Formula  Space group  System  Method  E_f [eV per atom]  expt.
ZrTiO3  P-1  -  r2SCAN+U  -3.25  -
CoFe3Rh2O9  P63/mcm, #193  -  r2SCAN+U  -1.32  -
TaN2  Pcca  -  r²SCAN  -0.26  -
SrSc3As3  Cmcm, #63  -  r²SCAN  -1.25  -
LaAg3Sb2  I4/mmm, #139  -  r2SCAN+rVV10  -0.54  -
Sb2SiS6  P-4, #81  -  r2SCAN+rVV10  -0.40  -
Fe3ScO6  C2/c  -  HSE  -2.20  -
Li7Mn9Rh7O32  R3m, #160  -  r2SCAN+U  -1.74  -
Ba3NiTe4  P4/nmm  -  r²SCAN  -1.59  -
Al6ON3  C2/m, #12  -  r²SCAN  -1.44  -
NaCu2ScF8  I422, #97  -  r2SCAN+U  -2.88  -
SrZrSi  P2/m, #10  -  r²SCAN  -0.59  -
Y2TaO5  P42/m, #84  -  r²SCAN  -3.51  -
AlPO4  Fddd, #70  -  r²SCAN  -2.84  AlPO4 (P3221): formation enthalpy -1734 kJ/mol (298.15 K, HF solution calorimetry of Juza et al.)
Hf2Zr2Mn6InGa  R-3m, #166  -  r²SCAN  -0.23  -
LiFe2Pt9  P4/mmm, #123  -  r²SCAN  -0.35  -
U3N5  P21/c, #14  -  r²SCAN  -1.67  -
CaSmNiFeO6  P-1, #2  -  r2SCAN+U  -2.35  -
Na2La2Sb2O  I4/mmm, #139  -  r²SCAN  -1.51  -
CuAuTa2Se5  P21/m, #11  -  r2SCAN+rVV10  -0.66  -
Li3ScP2  Ia-3, #206  NM calculation  r²SCAN  -1.07  -
MgV3O9  C2/c, #15  -  r²SCAN  -2.39  -
BeSi2O5  Pnma, #62  -  r²SCAN  -2.87  -
La2Mo2O7  I41/a  -  r2SCAN+U  -2.92  -